{"compound": "ZrSiC2", "space_group": "P63mc", "system": "(11-20) surface, 8.2 Å thick", "method": "DFT-PBEsol", "conduction band minimum below the vacuum level [eV]": 2.81}
{"compound": "α-GeSe", "system": "two-dimensional crystal, 2 ML", "method": "HSE06@PBE", "conduction band minimum below the vacuum level [eV]": 3.32, "expt.": "GeSe (Pnma): electron affinity = 4.27 eV (ionisation energy less the band gap)"}